Within PET-OMat-S (machine-learned potential), HfZrTi<sub>2</sub>Si<sub>4</sub> (P-1, no. 2) (2 + 2 superlattice) is found to have a K<sub>0</sub> of 145 GPa.

Within DFT-LDA, a 2D sheet of GeSb<sub>2</sub>Te<sub>4</sub> (remark: doubtful) is found to have a conduction band minimum below the vacuum level of 4.5 eV.

A 2D sheet of SnS<sub>2</sub> (two layers, parallel, S over S) was studied in HSE06+D3(BJ), where its conduction band minimum below the vacuum level equals 5.0 eV.

Within GGA-PBE, AlGaN<sub>2</sub> (P3m1, no. 156) (1 + 1 superlattice) is found to have an ε<sub>∞</sub> (isotropic average) of 5.078, a mean long-wavelength refractive index of 2.253 and a birefringence n<sub>∥</sub> − n<sub>⊥</sub> relative to the optic axis of 0.035. Experiment gives Al0.5Ga0.5N (alloy, P63mc) an electronic permittivity of 4.4 (film, in the basal plane, infrared ellipsometry).

Within vdW-DF-cx, MoVSe<sub>4</sub> (P-6m2, no. 187) is found to have a highest spin moment of any atom of 0.875 Bohr magnetons.

Within PBE+D2, a sheet of MoSe2 (two layers, parallel, Se over Mo) is found to have an ionization potential (IP) of 5.1 eV.

A sheet of GeSc2Se2Te2 (two layers, parallel, Se over Ge) was studied in optB88-vdW (remark: doubtful), where its work function φ equals 5.5 eV.

Sb<sub>3</sub>AlP<sub>4</sub> (Pmm2, no. 25) was studied in TPSS, where its average DOS within approximately ±0.4 eV of the Fermi level equals 0.202 states/eV per atom.